First-principles data

| Crystal | Symmetry | System | Method | Remark | Total magnetic moment per atom [μB/atom] | measured |
|---|---|---|---|---|---|---|
| VNbTi₂O₈ | Pmmm, orthorhombic | - | LDA | - | 0.13 | - |
| VTl₂CS | P-6m2, hexagonal | FM ordering | PW91 | doubtful | 0.19 | - |
| Co₂Pb₃Si₄O₁₄ | C2, monoclinic | - | PBE+U | - | 0.35 | - |
| TiRbOSe | Pmm2, orthorhombic | - | r2SCAN | - | 0.25 | - |
| CoFe₃ | Cmmm, orthorhombic | uniaxial strain ε = +1.5% along [001] | TPSS | - | 2.19 | unstrained Fe0.75Co0.25 (alloy, Im-3m): saturation moment per atom = 2.45 μB (magnetization) |
| Rb2Ca2FeO4 | C2/m | - | r2SCAN | - | 0.45 | - |
| CrV₂Li₃O₆ | C2/m, monoclinic | - | r2SCAN | - | 0.00 | - |
| Fe₂CuScS₄ | P4/mmm, tetragonal | - | PBE | - | 0.52 | - |
| Al₂GaGdO₆ | Cm, monoclinic | cell parameters taken from InGaAl₂O₆ | PBEsol | - | 0.70 | - |
| HfTi₂PbO₆ | R32, rhombohedral | - | vdW-DF-cx | - | 0.15 | - |
| Mn₂NAs | P-6m2, hexagonal | - | PBEsol | - | 0.49 | - |
| BiRuO₃ | R-3, rhombohedral | - | optB88-vdW | - | 0.20 | - |